Calculated properties

Task: estimate the SCAN+rVV10 result for ScSiSe₃ (space group P3̄1m, no. 162) (remark: doubtful).
Answer: effective mass of electrons 0.92 m_e

Task: estimate the BEEF-vdW result for Sc₂OsNi (space group P4/mmm, no. 123).
Answer: ΔHf -0.52 eV per atom

Q: What does r2SCANh give for H6VO3F3 (space group R3m)?
A: The magnetization M is 0.15 μB/atom.

Q: What does GGA-PBEsol give for CO2 (space group C2221)?
A: The cell volume per atom is 7.9 A^3/atom.
As measured, CO2 (Pa-3) has a volume of 14.82 Å³/atom (150 K, diffraction).

Q: What does r²SCAN give for TaCo₂Al₅ (space group I4/mmm, no. 139)?
A: The cell parameter a is 3.893 Å, the lattice constant c is 14.24 Å, the density is 6.675 g/cc and the average nearest-neighbor distance is 2.475 Å.

Task: estimate the HSE result for ZnS (space group P6₃/mmc, no. 194) (remark: doubtful: it includes the strain energy of another functional's geometry).
Answer: ΔHf -0.71 eV per atom
In the lab, ZnS (F-43m) shows a formation enthalpy of -206.1 kJ/mol.

Q: What does r2SCAN+D3(BJ)-ATM give for C₇H₄BrNO (space group P2₁, no. 4)?
A: The cell volume per atom is 11.6 A^3/atom.
In experiments on it, the volume is 11.71 Å³/atom (100 K, diffraction).

Q: What does HSE give for LaCoAs₂ (space group P4/nmm, no. 129)?
A: The calculated VBM–CBM gap is 0.00 eV.

Q: What does r²SCAN give for Hf₂Mn₂N (space group Cmmm, no. 65) (using the Hf₂Ti₂N cell parameters)?
A: The average DOS within approximately ±0.2 eV of the Fermi level is 0.658 states/eV per atom, the DOS spin polarization near EF is 9.10 %, the G_VRH is 68.90 GPa, the E_VRH is 158.8 GPa, the max. atomic spin moment ms is 3.523 Bohr magnetons and the VRH Poisson's ratio is 0.152.

Task: estimate the vdW-DF-cx result for TiPtS₂Se₂ (space group P3̄m1, no. 164).
Answer: cell volume per atom 19.8 A^3/atom

Task: estimate the LDA result for C₄H₁₂Br₄FeP (space group F4̄3m, no. 216).
Answer: magnetization M 0.23 μB/atom

Q: What does HSE give for PrRuSi (space group P4/nmm, no. 129)?
A: The calculated VBM–CBM gap is 0.00 eV.

Task: estimate the SevenNet-0 (machine-learned potential) result for CsHI₂ (space group I4/mcm, no. 140) (uniaxial strain ε = -1.5% along [100]).
Answer: ΔE vs. the undeformed cell 0.581 meV/atom and uniaxial stress (tension positive) -0.259 GPa

Q: What does r2SCAN+D3(BJ)-ATM give for C₁₀H₁₂Cl₂AgN₄O₂ (space group P1̄, no. 2) (remark: doubtful: the average over energy may be far from the value at the Fermi level itself, and can even change the other way)?
A: The average DOS within approximately ±0.4 eV of the Fermi level is 0.088 states/eV per atom.

Q: What does CHGNet 0.3.0 (machine-learned potential) give for Gd₃SbO₃ (space group C2/m, no. 12) (at a pressure of 10 GPa) (remark: not the ground state)?
A: The cell volume per atom is 17.7 A^3/atom.
Experiment gives Gd3SbO3 (C2/m) at ambient pressure a volume of 19.30 Å³/atom (293 K, diffraction).

Task: estimate the MACE-MPA-0 (machine-learned potential) result for W2Ru3Ni (space group Cm).
Answer: ΔHf 0.12 eV per atom